Calculated properties

formula  space group  case  experiment  theory  remark  result
Ba4Mn4CrO4(SO4)7 (02-21)  P3  -  -  r2SCAN+U  -  surface energy 0.50 J/m2
ordered In0.25Al0.75P (110)  P-43m  -  -  r2SCAN meta-GGA  -  surface energy 0.95 J/m2
Cs4BaCaH8 (cesium barium calcium hydride)  P4/nmm  -  -  r2SCAN meta-GGA  -  volume 24.9 Å³/atom
TlSe-type TlInS2  I4/mcm  -  -  the study of doping limits (r2SCAN+rVV10, against HSE06's band edges)  -  p-type doping limit above the valence-band top -0.43 eV; n-type doping limit below the conduction-band bottom 0.13 eV
Fe(SCN)2  C2/m  -  volume 16.92 Å³/atom (10 K, diffraction)  r2SCAN+rVV10  -  volume 16.4 Å³/atom
NbZnAlGe (niobium zinc aluminum germanide)  I-4m2  -  -  DFT (PBEsol)  -  shear modulus 86 GPa; Young's modulus 214 GPa
Ba3Si4Se  I4/mcm  -  -  r2SCAN meta-GGA  -  magnetic moment 0.00 μB/atom
ZrNb2Cl6 (zirconium niobium chloride)  P-1  -  -  r2SCAN+rVV10  -  magnetic moment 0.00 μB/atom
Sr2Ru3O12 (strontium ruthenium oxide)  I4_1/a  -  -  r2SCAN meta-GGA  -  volume 15.7 Å³/atom
SrNd3Al2O7N  Amm2  -  -  r2SCAN meta-GGA  4f moments left out  magnetic moment 0.00 μB/atom
CoAlO3 (cobalt aluminum oxide)  C2/m  -  -  TASK  -  calculated excess of the least direct gap over the band gap in TASK 0.18 eV
CaMg2AsP  P21/c  -  -  HSE06 hybrid DFT  -  complexity factor of the holes in HSE06 1.2; hole mass in HSE06, in the lightest direction 0.23 mₑ; hole mass in HSE06, in the heaviest direction 0.98 mₑ; least vertical distance from the holes' band to the next, near its edge, in HSE06 0.06 eV; assured complexity factor of the holes in HSE06 1.2; assured density-of-states mass of the holes in HSE06 0.52 mₑ
ThTcGaH2  Cmcm  (011) surface  -  r2SCAN meta-GGA  -  work function 3.82 eV
ordered Mg0.75Cd0.25Se  I-42m  substitutional lithium impurity at the magnesium site  -  r2SCAN+rVV10, against HSE06's band edges  -  defect's acceptor level, above the valence-band top 0.91 eV; defect's deepest level, from the nearer band edge 0.91 eV
α-Zn3V2O8  -  -  bulk modulus 120 GPa (kagome staircase, orthorhombic, XRD under pressure)  r2SCAN+U  -  bulk modulus 131 GPa
Pb2SeI2  R-3m  -  -  HSE06+D3  -  formation energy -0.64 eV/atom
W9S16 (tungsten sulfide)  Cmcm  (001) facet, slab: large  -  the study of adsorption in HSE06 (starting from r2SCAN+rVV10's structures)  -  adsorption energy of CO by HSE06 -0.55 eV
La2SiO4Te (010)  Pbcm  -  -  HSE06, as a correction to r2SCAN+rVV10  -  ionisation energy by HSE06 5.34 eV; electron affinity by HSE06 2.21 eV
In3Te2 (indium telluride)  R-3m  -  -  r2SCAN+rVV10  -  formation energy -0.31 eV/atom
Na9W3SbS16  P-4  element: Na, temperature: 600, vacancies: 2  -  PET-MAD corrected by r2SCAN, by classical dynamics  -  log10 of Na's tracer diffusion coefficient (or its upper limit) at 600 K with 2% of its sites empty, in dynamics under a potential corrected by DFT -4.63 cm²/s; log ionic conductivity of Na (or its upper limit) at 600 K with 2% of its sites empty 0.20 log₁₀ of S/cm; activation energy of Na's diffusion with 2% of its sites empty, in dynamics under a potential corrected by DFT 0.12 eV
Ca6Bi2S9 (calcium bismuth sulfide)  C2/c  -  -  G₀W₀@r2SCAN (with r2SCAN's spin-orbit coupling added)  -  calculated least direct gap by G0W0 with spin-orbit coupling 1.69 eV; calculated excess of the least direct gap over the band gap by G0W0 with spin-orbit coupling 0.01 eV
orthorhombic CuSe (010)  -  -  -  r2SCAN meta-GGA  -  work function 4.98 eV
YZr2 intermetallic  P6/mmm  (11-21) facet  -  r2SCAN meta-GGA  -  work function 3.23 eV
K2Ba3Bi3 intermetallic  P6_3/mcm  -  -  r2SCAN+rVV10  -  density 5.33 g/cm³; energy above competing phases 66 meV/atom; cohesive energy 2.94 eV/atom; states at Fermi level 0.75 per eV per atom
CaSiN2  P2_12_12_1  -  -  r2SCAN+U ΔSCF, scaled to measurement  -  estimated energy of Ce³⁺'s lowest 4f-5d absorption 2.78 eV
BaPt4Si2 (barium platinum silicide)  P4/mmm  -  -  r2SCAN meta-GGA  -  bulk modulus 100 GPa
KLiSc2Te4 (potassium lithium scandium telluride)  Cmcm  (110) facet  -  r2SCAN+rVV10  -  surface energy 0.47 J/m2
proustite Ag3AsS3  -  -  volume 21.03 Å³/atom (300 K, diffraction)  r2SCAN+rVV10  -  volume 20.9 Å³/atom
MnMoO4 (manganese molybdenum oxide)  R-3  -  -  r2SCAN+U+rVV10  -  shear modulus 25 GPa; Young's modulus 64 GPa
Mg8ZnSe9 (magnesium zinc selenide)  P3m1  -  -  HSE06 hybrid DFT  -  calculated band gap with spin-orbit coupling 2.50 eV
NbMo2O8 (niobium molybdenum oxide)  C2/m  -  -  r2SCAN+rVV10  -  density 4.10 g/cm³; energy above competing phases 91 meV/atom; cohesive energy 6.07 eV/atom; states at Fermi level 0.29 per eV per atom
Lu4Zr2Nb4GeC8  P2/m  interstitial helium  -  r2SCAN meta-GGA  -  change of the cell's net moment with one He atom added 1.33 μB